PBE run on wurtzite AlAs (space group P63mc) (remark: without LO-TO splitting) finished: highest zone-center phonon frequency = 349 cm-1; vs experimental value: AlAs (zinc blende, F-43m): highest zone-centre phonon = 363 cm⁻¹ (Raman)
MACE-MPA-0 (machine-learned potential) run on cubic F6NiZr (space group No. 225) finished: longitudinal speed of sound in a polycrystal = 6.397 km/s, transverse speed of sound in a polycrystal = 3.415 km/s, elastic Debye temperature = 445.6 K
LAK run on MgCd5S3Se3 (space group Pm) (remark: doubtful: it includes the strain energy of another functional's geometry) finished: formation energy = -0.97 eV/atom
PET-OMat-S (machine-learned potential) run on trigonal CGeSi2 (space group No. 156), -0.5% biaxial strain parallel to (0001) finished: volume = 15.3 Å³/atom
HSE06@PBE run on Al3GaN4 (space group Pm-3m), at 4 GPa finished: calculated band gap = 3.30 eV; vs experimental value: Al0.75Ga0.25N (alloy, wurtzite, P63mc): band gap = 5.25 eV (film, 300 K, deep-UV photoluminescence)
PBE run on CaBe2CS (space group P3m1) (remark: without LO-TO splitting) finished: highest zone-center phonon frequency = 840 cm-1
r2SCAN run on monoclinic GeMo2Si5W (space group No. 8), -1.2% axial strain in the [010] direction finished: lattice constant a = 12.08 Å, lattice constant b = 4.511 Å, lattice constant c = 4.558 Å, density = 8.015 g/cm³, mean distance to the nearest neighbour = 2.590 Å, shortest distance from Ge to its first shell of neighbours = 2.626 Å
PBE run on trigonal ordered Ta0.5Nb0.5C (space group No. 164), in the TaMoC2 lattice (remark: without LO-TO splitting) finished: highest zone-center phonon frequency = 629 cm-1
PBE run on InSe, 2D form finished: mean in-plane Young's modulus of the sheet = 47.13 N/m
PBEsol run on tetragonal AsInPd5 (space group No. 123) finished: lattice constant a = 3.990 Å, lattice constant c = 6.971 Å, density = 10.80 g/cm³, mean distance to the nearest neighbour = 2.582 Å, shortest distance from Pd to its first shell of neighbours = 2.486 Å, longest distance from Pd to its first shell of neighbours = 2.827 Å; vs experimental value: a = 3.987, c = 6.985 Å (powder XRD)
HSE06 run on tetragonal AlBIn2N4 (space group No. 82) finished: calculated smallest direct gap = 2.646 eV
PBE run on lanarkite (O5Pb2S), -2% axial strain in the [010] direction finished: longest distance from Pb to its first shell of neighbours = 2.800 Å, mean transverse strain = 0.447 %
PBE+D3(BJ) run on monoclinic AgLiN2O4 (space group No. 8) finished: volume = 12.0 Å³/atom
PBE run on trigonal ordered Ge0.5Si0.5C (space group No. 156) finished: volume = 11.3 Å³/atom
PBE0@PBE run on γ-N5P3 (space group No. 44), -1.2% biaxial strain parallel to (001) finished: calculated smallest direct gap = 5.483 eV
PBEsol run on beta-BeO, +2% (001) biaxial strain, out-of-plane dimension fixed (remark: without LO-TO splitting) finished: highest zone-center phonon frequency = 943 cm-1; vs experimental value: unstrained BeO (bromellite, P63mc): highest zone-centre phonon = 1097 cm⁻¹ (Raman)